Computed values

With DFT (r2SCAN), we obtain for BaAl2Sn2O8 (barium aluminum tin oxide) in P-3 a volume of 17.4 Å³/atom.
With DFT-PBEsol, we obtain for NiRuF6 in P312 a volume of 11.4 Å³/atom.
With vdW-DF3-opt1, we obtain for Zn6SnSiNF in F-43m a volume of 15.5 Å³/atom.
When unstrained La2Sb (I4/mmm) is measured, the volume is 32.32 Å³/atom (diffraction). With DFT-PBEsol, we obtain for La2Sb in I4/mmm (+2.4% biaxial strain in the (001) plane) a volume of 32.4 Å³/atom.
Experimentally, Al6C3N2 (R-3m) at ambient pressure has a volume of 11.08 Å³/atom (diffraction). Calculations on Al6C3N2 in R-3m (6 GPa) with DFT (r2SCAN) yield a volume of 10.8 Å³/atom.
With PET-MAD-S 1.6 (machine-learned potential), we obtain for Cu3AuAg2Zn8 intermetallic in Pm (10 GPa) (remark: doubtful: the cell's symmetry or starting geometry may have kept it from a lower structure) a volume of 13.2 Å³/atom.
Calculations on TiTa2NiAl8 intermetallic in Pmm2 with DFT-PBEsol yield a volume of 15.1 Å³/atom.
Measurements on C16H11BrO (P21/c) at ambient pressure find a volume of 10.64 Å³/atom (153 K, diffraction). With PET-OMat-S+D3(BJ) (machine-learned potential), we obtain for C16H11BrO in P21/c (at 1 GPa) a volume of 9.5 Å³/atom.
With SevenNet-0 (machine-learned potential), we obtain for RbEuSe2 (rubidium europium selenide) in R-3m a volume of 33.3 Å³/atom.
With SevenNet-l3i5 (machine-learned potential), we obtain for Sc2W2BC2 in P1 ((001) in-plane biaxial strain of +0.8%) a volume of 13.6 Å³/atom.
Calculations on Si2CN4 in Aea2 ((010) in-plane biaxial strain of -4.5%) with PET-OMat-S (machine-learned potential) yield a volume of 12.5 Å³/atom.
With DFT (LDA), we obtain for MnAl (manganese aluminum) in Pm-3m ((001) in-plane biaxial strain of +1.6%) a volume of 12.0 Å³/atom.
With DFT (r2SCAN), we obtain for BaGe2O5 (barium digermanate) in C2/m a volume of 12.4 Å³/atom.
With DFT-PBEsol, we obtain for Co3CuNi4 intermetallic in Cm ((001) in-plane biaxial strain of +3%) a volume of 10.9 Å³/atom.
Calculations on Rh2CoBi intermetallic in I4/mmm (FM configuration) with DFT (LDA) yield a volume of 14.7 Å³/atom.
With DFT-PBEsol, we obtain for ordered Mg0.25Cd0.75S0.5Se0.5 in R-3m a volume of 20.4 Å³/atom.
Calculations on Ti3GaN2 (titanium gallium nitride) in P63/mmc (7.5 GPa) with hybrid DFT (HSE06) yield a volume of 11.2 Å³/atom.
Calculations on BaEuCu2Se2F2 in P4mm ((001) in-plane biaxial strain of +2%) with PET-OMat-S (machine-learned potential) yield a volume of 19.8 Å³/atom.
With r2SCAN+D3(BJ), we obtain for CTe2 in P42/mnm (at 1.5 GPa) a volume of 31.8 Å³/atom.
With r2SCAN+D3(BJ)+SOC, we obtain for ZrTa2WC4 (zirconium tantalum tungsten carbide) in C2/m a volume of 11.2 Å³/atom.
Calculations on KBiHfTiO6 in F-43m with MACE-MPA-0 (machine-learned potential) yield a volume of 13.0 Å³/atom.
With mBEEF, we obtain for Mo2IrCo5 intermetallic in Amm2 a volume of 11.8 Å³/atom.
With DFT-PBEsol, we obtain for TiV2CrN4 (titanium vanadium chromium nitride) in P2/m a volume of 8.7 Å³/atom.
With DFT (r2SCAN), we obtain for PdCu6Al7 in P2/m a volume of 13.1 Å³/atom.
Calculations on In5AlP4Sb2 in P3m1 with DFT (r2SCAN) yield a volume of 27.7 Å³/atom.
With SevenNet-0 (machine-learned potential), we obtain for RbLiRhF6 (rubidium lithium rhodium fluoride) in P312 a volume of 16.8 Å³/atom.
With MACE-MPA-0 (machine-learned potential), we obtain for Ag7In intermetallic in Fmmm a volume of 18.5 Å³/atom.
With DFT-PBEsol, we obtain for Ru2NiAl3 intermetallic in P4/mmm a volume of 12.8 Å³/atom.
Calculations on TaTiCo3Cu in R3m (+1.6% uniaxial strain along [0001]) with r2SCAN+SOC yield a volume of 12.4 Å³/atom.
Calculations on Cr2NiIr5 intermetallic in I4/mmm with DFT-PBEsol yield a volume of 13.1 Å³/atom.
Calculations on Mg4Ir3RhPt4Zn4 in P-43m with DFT (r2SCAN) yield a volume of 14.3 Å³/atom.
Calculations on HfTiGe (hafnium titanium germanide) in P4/nmm ((110) in-plane biaxial strain of +1%) with DFT-PBEsol yield a volume of 17.4 Å³/atom.